| compound | symmetry | system | theory | remark | result | experimental value |
|---|---|---|---|---|---|---|
| Sn7Si5 | P3m1 | at 1 GPa | r²SCAN | - | density of states within about 0.4 eV of the Fermi level 0.157 states/eV per atom | - |
| Cd5Se2Te3 | I-4m2 | - | PET-OMAD-S (machine-learned potential) | - | formation energy -0.44 eV/atom | - |
| V6PN2 | P312 | - | PET-OMAD-S (machine-learned potential) | without LO-TO splitting | highest zone-center phonon frequency 654 cm-1 | - |
| ordered Sn0.5Si0.5O2 | P6_3 | -3% biaxial strain in the (0001) plane, other dimensions held | rigid-ion Morse (force field) | - | mean in-plane stress, positive in tension -1.910 GPa | - |
| ordered Sn0.0625Si0.25Ge0.6875 | Pm | +2% biaxial strain in the (010) plane | GFN1-xTB (tight binding) | - | energy relative to the unstrained cell 7.473 meV/atom; mean in-plane stress, positive in tension 2.465 GPa | - |
| Hf3ZrO8 | P-4m2 | - | LDA | - | lattice constant a 3.536 Å; lattice constant c 10.18 Å; density 9.844 g/cm³; mean distance to the nearest neighbour 2.054 Å | - |
| BaSrNCl | R3m | - | PBEsol | - | formation energy -1.45 eV/atom | - |
| AgGaSeTe | P4/mmm | - | PET-OMAD-S (machine-learned potential) | - | volume 22.0 Å³/atom | - |
| HfMoN2F2 | P-4m2 | - | rVV10 | - | volume 11.3 Å³/atom | - |
| AlB7As8 | Fmm2 | - | rev-vdW-DF2 | doubtful: it includes the strain energy of another functional's geometry | formation energy 0.51 eV/atom | - |
| CaNiSi2O6 clinopyroxene | - | -2% uniaxial strain along [001] | r²SCAN | - | net magnetic moment 0.20 μB/atom | - |
| purple plague (AuAl2) | Fm-3m | - | PBEsol+D3(BJ) | - | elastic constant C44 53.98 GPa; Poisson's ratio (Hill average) 0.346; longitudinal speed of sound in a polycrystal 4.797 km/s; transverse speed of sound in a polycrystal 2.327 km/s; elastic Debye temperature 299.4 K | Debye temperature = 192 K (from 197Au recoil-free fraction, Mössbauer recoil-free fraction) |
| BaCaTi2O6 | I4mm | - | MACE-MPA-0+D3(BJ) (machine-learned potential) | doubtful: it relaxed to a cell whose proportions differ from the given one's by over 8% | lowest optical phonon at the zone centre (negative if imaginary) -85.41 cm⁻¹ | - |
| ScHfCu2 | P4/mmm | +1% uniaxial strain along [100] | PBEsol | - | volume 16.5 Å³/atom | - |
| AuGaSSe | P-6m2 | - | PBE+D3(BJ) | - | volume 24.1 Å³/atom | - |
| LiZrTa | P6_3/mmc | - | r²SCAN | - | density of states within about 0.2 eV of the Fermi level 1.374 states/eV per atom | - |
| ordered AlSe0.5S0.5 | P-6m2 | - | PET-MAD-S 1.6+D3(BJ) (machine-learned potential) | - | volume 23.4 Å³/atom | - |
| Li4AuInSn2 | R-3m | - | PET-MAD-S 1.6 (machine-learned potential) | - | lowest optical phonon at the zone centre (negative if imaginary) 35.59 cm⁻¹ | - |
| Li2AgSb | F-43m | - | r²SCAN | - | volume 18.0 Å³/atom | volume = 17.83 Å³/atom (diffraction) |
| Cs2Sn2Br3I3 | Cmmm | -1% uniaxial strain along [100] | r²SCAN | - | volume 43.6 Å³/atom | - |
| GeP (germanium phosphide) | - | two-dimensional crystal, +2.25% biaxial strain in its plane | r2SCAN+D3(BJ) | - | electron affinity 4.04 eV | - |
| wurtzite aluminum antimonide | - | -2% biaxial strain in the (10-10) plane | PBE | - | energy relative to the unstrained cell 8.121 meV/atom; mean in-plane stress, positive in tension -2.169 GPa | - |
| ordered WS0.75Se1.25 | P3m1 | +1% biaxial strain in the (0001) plane | GFN1-xTB (tight binding) | - | volume 18.4 Å³/atom | - |
| InGaAlP3 | P3m1 | +2.4% shear strain between [1-100] and [0001] | GLLB-SC | - | hole mass (harmonic mean over directions) 0.290 m_e | - |
| InS (indium monosulfide) | - | two-dimensional crystal, -1.5% uniaxial strain in its plane, at right angles to a shortest lattice vector | PET-OMAD-S (machine-learned potential) | - | lowest optical phonon at the zone centre (negative if imaginary) 34.31 cm⁻¹ | - |
| ordered Al0.75In0.25N | P6_3mc | +3% biaxial strain in the (0001) plane | PET-OMat-S (machine-learned potential) | - | volume 12.3 Å³/atom | - |
| LaAgO2 | R-3m | - | SevenNet-l3i5 (machine-learned potential) | - | shear modulus (Hill average) 23.78 GPa; Young's modulus (Hill average) 65.84 GPa; elastic constant C11 136.1 GPa; elastic constant C12 60.14 GPa; elastic constant C13 69.60 GPa; elastic constant C33 203.1 GPa | - |
| rutile TiO2 | P42/mnm | +1% biaxial strain in the (001) plane, other dimensions held | PBEsol | - | energy relative to the unstrained cell 2.937 meV/atom; mean in-plane stress, positive in tension 4.434 GPa | - |
| clinoenstatite (MgSiO3) | P21/c | +0.8% biaxial strain in the (010) plane | r²SCAN | - | lattice constant a 9.450 Å; lattice constant b 8.758 Å; lattice constant c 5.207 Å; density 3.180 g/cm³; mean distance to the nearest neighbour 1.695 Å; shortest distance from O to its first shell of neighbours 1.590 Å | MgSiO3 (P21/c): a = 9.619, b = 8.832, c = 5.177 Å (on the paper's own axes); unstrained MgSiO3 (clinoenstatite, P21/c): density = 3.21 g/cm³ (typical value for natural mineral) |
| ordered SnS0.5Se0.5 | C2/m | on the lattice of Ge2SSe | PW91 | doubtful | density of states within about 0.2 eV of the Fermi level 0.035 states/eV per atom | - |
| RbCdBr3 | P63mc | - | r²SCAN | - | mean electron effective mass 0.34 m_e | - |
| MnZn4 | Im-3m | +1% uniaxial strain along [001] | PBEsol | not the ground state; doubtful | density of states within about 0.4 eV of the Fermi level 0.756 states/eV per atom | - |